Calculated properties

SrAu4Zn in No. 65 by r²SCAN+rVV10 → width of the hyperbolic range of photon energy 0.00 eV, chroma C* 15, lightness L* 88, redness a* -1, yellowness b* 15, least plasma energy over polarisations 5.06 eV
Li5Pb6 in No. 71 by r²SCAN+rVV10 → density 8.43 g/cm³, energy above competing phases 22 meV/atom, cohesive energy 2.69 eV/atom, states at Fermi level 0.34 per eV per atom
Ba3Ga2Si2 in Immm by r²SCAN → energy of formation -0.56 eV per atom
Ba2Ge2HF in No. 160 by r²SCAN → calculated least direct gap 0.15 eV
TlPb2Ta3O10 in No. 25 by r²SCAN (remark: or more) → electron mass in the heaviest direction 50 mₑ
Heusler LiAg2In by r²SCAN → resistivity at 300 K of a square wire 8 nm wide in r2SCAN 19.5 μΩ cm
Tl3VO4 in No. 173 by r²SCAN+rVV10 → volume 19.4 Å³ per atom
TlInO2 in No. 166 by DD-r²SCANH with spin-orbit coupling → calculated band gap 1.51 eV
Ni2Cr2S5 in No. 12 by r²SCAN → largest atomic moment 2.79 μB, magnetisation 0.00 T, lead of parallel spins over the best other order -67 meV per magnetic atom
Li6Zr2O7 in C2/c by r²SCAN → hole mass in the heaviest direction 8.92 mₑ, holes' distance to the next band at their edge 0.09 eV, electrons' least distance to the next band, among the states near their edge 0.00 eV, holes' least distance to the next band, among the states near their edge 0.00 eV, distance from the electrons' edge to the other spin's 0.00 eV, distance from the holes' edge to the other spin's 0.00 eV
CdAlCl4 in No. 147 by HSE06+D3 → energy of formation -1.47 eV per atom
K2AgBi in No. 63 by r²SCAN+rVV10 → mean electron mass 0.24 electron masses
TlHgTaF6 in No. 216 by r²SCAN → volume 24.1 Å³ per atom
Na2SeO4 in No. 70 by r²SCAN → energy of formation -1.49 eV per atom [measured: formation enthalpy = -254 kcal/mol (291 K)]
MgRhBi in No. 216 by r²SCAN → volume 21.4 Å³ per atom
LiMgGa4 in No. 187 by r²SCAN → energy of formation -0.23 eV per atom
LuCuSe2 in P3m1 by r²SCAN+rVV10 → bulk modulus 75 GPa
HfRh2Cd in Fm-3m, wavelength: 633, thickness: 10 by GGA-PBEsol → mean absorption of a small sphere in water from 400 to 700 nm 13.9 μm² per μm³, mean absorption of a small sphere in water from 700 to 1350 nm 4.7 μm² per μm³, mean ε2 of the transitions between bands from 800 to 2500 nm 44.5
ZnV2O6 in Pm by r²SCAN → volume 12.9 Å³ per atom [measured: ZnV2O6 (C2): volume = 11.07 Å³/atom (diffraction)]
KPt2S3 in No. 166 by r²SCAN+rVV10 → calculated least direct gap 1.35 eV
Tl2PbSb in P4/nmm by r²SCAN → density 9.87 g/cm³, energy above competing phases 44 meV/atom, states at Fermi level 0.36 per eV per atom
RbFeH3 in P63/mmc by r²SCAN (remark: the magnetic order is undecided) → largest atomic moment 2.01 μB, magnetisation 0.37 T, size of the spin polarisation at Fermi level 52 %, lead of parallel spins over the best other order 0.0 meV per magnetic atom
Tl5Se2Cl in No. 140 by r²SCAN+rVV10 → net moment 0.00 μB per atom
LaAu2Al in Fm-3m by r²SCAN → density 10.55 g/cm³, cohesive energy 4.23 eV/atom, states at Fermi level 0.434 per eV per atom